Simulation summary

Calculations on Tl_In in In2Ga3AlSb6 in P-4m2, tetragonal (dopant: Tl, 12.5%) with hybrid DFT (HSE06) (remark: doubtful: the k-mesh, or the interpolation on it, may be too coarse) yield a lattice constant a of 4.465 Å, a lattice constant c of 18.70 Å and a change in volume per atom of 0.363 %. Calculations on La2S3 in C2/m, monoclinic with DFT (r2SCAN) yield a lattice constant a of 7.391 Å, a lattice constant b of 12.74 Å and a lattice constant c of 7.155 Å. Calculations on rutile-type MoO2 with DFT (r2SCAN) yield a lattice constant a of 4.916 Å, a lattice constant c of 2.706 Å, a density of 6.499 g/cm³, a mean distance to the nearest neighbour of 1.956 Å and a shortest distance between two atoms of 1.956 Å. In experiments on MoO2 (P42/mnm), a = 4.847, c = 2.814 Å (diffraction). In experiments on MoO2 (P21/c), the density is 6.47 g/cm³ (given as specific gravity). With DFT-PBEsol, we obtain for Ga_Sn in a sheet of SnSe (substituted fraction x = 1/18) a lattice constant a of 4.209 Å, a height between the outermost atoms of 3.004 Å, a mean distance from the doped site to its 5 nearest neighbours of 2.773 Å and a change in area per atom of -1.115 %. Calculations on Ca2MnTaO6 in P21/m with DFT (r2SCAN) yield a lattice constant a of 5.451 Å, a lattice constant b of 7.619 Å and a lattice constant c of 5.672 Å. With DFT (r2SCAN), we obtain for W substituting for Mo (site 2 of 2) in V5Mo3 in P4/mmm (1 in 12) a lattice constant a of 3.044 Å, a lattice constant c of 12.13 Å, a mean distance from the doped site to its 8 nearest neighbours of 2.640 Å and a change in volume per atom of 0.086 %. With hybrid DFT (HSE06), we obtain for P substituting for O (site 4 of 8) in SrCa3Hf4O12 in Pm (1 in 24) a lattice constant a of 5.659 Å, a lattice constant b of 8.318 Å, a lattice constant c of 5.728 Å, a mean distance from the doped site to its 4 nearest neighbours of 2.610 Å and a change in volume per atom of 3.969 %. Calculations on BaMgZnGa2 in I-4m2 with DFT (r2SCAN) yield a lattice constant a of 4.580 Å, a lattice constant c of 11.29 Å, a density of 5.138 g/cm³, a mean distance to the nearest neighbour of 2.845 Å and a shortest distance between two atoms of 2.621 Å. With DFT (r2SCAN), we obtain for a sheet of PdZrWSe6 a lattice constant a of 3.417 Å, a lattice constant b of 19.16 Å and a height between the outermost atoms of 3.897 Å. Calculations on NiAuAgIn2 in P3m1, trigonal with DFT (r2SCAN) yield a lattice constant a of 4.467 Å, a lattice constant c of 5.509 Å, a density of 10.35 g/cm³, a mean distance to the nearest neighbour of 2.682 Å and a mean distance from Ni to its 11 nearest neighbours of 2.815 Å. Calculations on Hf5SnSb2 in C2/c, monoclinic with DFT (r2SCAN) yield a lattice constant a of 12.39 Å, a lattice constant b of 11.02 Å and a lattice constant c of 5.667 Å. With DFT (r2SCAN), we obtain for YFeSi in P4/nmm, tetragonal a lattice constant a of 4.041 Å and a lattice constant c of 6.446 Å. Experiment gives it c = 6.8 Å (powder).